DFT results

Compound, Space group, System, Functional, Remark, Result, experimental value
Sn8AuPd, "C222, no. 21", -, PBEsol, -, a 6.463 Å; lattice parameter b 11.51 Å; cell length c 6.499 Å; volumetric mass density 8.607 g/cm3; mean nearest-neighbor separation 2.794 Å, -
silicon, -, -, SevenNet-0 (machine-learned potential), -, cell volume per atom 20.4 Å³/atom, volume 20.02 Å³/atom (diffraction)
germanium dioxide, "Pa-3, no. 205", -, PET-OMAD-S (machine-learned potential), -, VRH shear modulus G 150.9 GPa; modulus of elasticity (Hill average) 379.2 GPa; single-crystal elastic constant C11 456.0 GPa; single-crystal elastic constant C12 161.1 GPa; single-crystal elastic constant C44 153.2 GPa; VRH Poisson's ratio 0.256, "GeO2 (amorphous, glass): Young's modulus 43.3 GPa; GeO2 (amorphous, vitreous): shear modulus 18.1 GPa (298 K), Poisson's ratio 0.19 (77 K)"
stannite-type SnCdCu2Te4, -, -, PET-OMat-S (machine-learned potential), -, cell volume per atom 31.1 Å³/atom, -
GeSc2Te4, Fmmm, -, SevenNet-0 (machine-learned potential), -, energy relative to the I-4m2 ordering 20.20 meV per atom, -
TiZrPtS6, -, 2D form, PBE+rVV10L, -, EA 5.22 eV, -
Li2GeMoO6, R-3, -, HSE06@PBE, -, theoretical minimum direct band gap 4.393 eV, -
ordered W0.25Mo0.75S0.5Se1.5, "Cm, no. 8", under biaxial strain of -1.5% in the (100) plane, r2SCAN+D3(BJ), -, a 26.55 Å; lattice parameter b 3.217 Å; cell length c 5.570 Å; volumetric mass density 7.196 g/cm3; mean nearest-neighbor separation 2.454 Å; shortest S–neighbor distance in the first coordination shell 2.391 Å, -
SnSSe, "P3m1, no. 156", "under uniaxial strain of +2.4% in the [1-100] direction, other dimensions fixed", PBE+D3(BJ), -, mean nearest-neighbor separation 2.655 Å; shortest S–neighbor distance in the first coordination shell 2.607 Å; distance from S to its farthest first-shell neighbor 2.650 Å, -
Nb2Hf3Ti2C7, "Imm2, no. 44", "(001) biaxial strain, ε_∥ = +1.5%, ε_⊥ = 0", PBEsol, -, mean nearest-neighbor separation 2.236 Å; shortest C–neighbor distance in the first coordination shell 2.184 Å; distance from C to its farthest first-shell neighbor 2.310 Å, -
MgGa5P4, R3m, -, SevenNet-0 (machine-learned potential), -, single-crystal elastic constant C44 2.80 GPa; VRH Poisson's ratio 0.410, -
Bi2Mo3Zr3, "R32, no. 155", under biaxial strain of -1% in the (0001) plane, PBE, -, a 7.585 Å; cell length c 9.524 Å; volumetric mass density 10.28 g/cm3; mean nearest-neighbor separation 2.776 Å; shortest Bi–neighbor distance in the first coordination shell 2.992 Å; distance from Bi to its farthest first-shell neighbor 3.043 Å, -
HfGeSi4N8, "Pm, no. 6", under biaxial strain of +1.2% in the (001) plane, GFN1-xTB (tight binding), doubtful, m_e* 3.39 m₀, -
ordered Cd0.25Hg0.25Zn0.5S, "P3m1, no. 156", -, GW (G0W0@PBE), -, theoretical VBM–CBM gap 1.48 eV, -
In2CS, "R3m, no. 160", -, PET-MAD-S 1.6 (machine-learned potential), -, wavenumber of the lowest-lying optical phonon at the Brillouin zone centre (negative if imaginary) 70.20 1/cm, -
NiPtGeSi, "Pm, no. 6", -, LDA, -, N(E) within ~0.2 eV of E_F 0.274 states/eV per atom, -